Calculated properties

TM predicts that GaAgTe4 (P2/m) (at 1 GPa) has a calculated electronic band gap of 0.00 eV. LDA gives Ti6NbMoC4 (R3m) a calculated electronic band gap of 0.00 eV. rVV10 predicts that Al7As2Sb5 (R3m) (+2% uniaxial strain along [11-20], other dimensions held) has a calculated electronic band gap of 0.18 eV. LDA gives YGa2AlN4 (I-4) (on the lattice of ScGa2AlN4) a calculated electronic band gap of 2.34 eV. HSE06 gives CuAl3Ga2O8 (Imm2) a calculated electronic band gap of 1.86 eV. HSE03 predicts that Sn4S3Te (C2/m) has a calculated electronic band gap of 0.00 eV. HSE06 gives Sr2CaZn2P4 (C2/m) a calculated electronic band gap of 0.48 eV. rev-vdW-DF2 gives Zr2Ta2Rh (I4/mmm) a calculated electronic band gap of 0.00 eV. HISS gives BaYB2O6 (R-3) a calculated electronic band gap of 0.00 eV. AK13 gives HfSSe (P3m1) (-4.5% biaxial strain in the (0001) plane, other dimensions held) a calculated electronic band gap of 0.67 eV. revPBE0 gives ordered Ge0.5Si0.5C (P-6m2) (+1% uniaxial strain along [1-100]) a calculated electronic band gap of 2.91 eV. HSE06 gives YAgGa (P-6m2) a calculated electronic band gap of 0.00 eV. DD-RSH-CAM predicts that ordered Na0.5K0.5Br (Fm-3m) has a calculated electronic band gap of 6.28 eV. HISS gives CaFeOS (P2_1) (+1.2% biaxial strain in the (100) plane) a calculated electronic band gap of 4.01 eV. Experiment gives unstrained CaFeOS (polar hexagonal layered, CaZnOS type, P63mc) a band gap of 1.43 eV (powder, diffuse reflectance UV-visible spectroscopy). r2SCAN gives Mg2ZnCdPt2O8 (Imm2) a calculated electronic band gap of 1.39 eV. HSE06 gives BaCdO2 (P3_121) (on the lattice of BaZnO2) a calculated electronic band gap of 3.26 eV.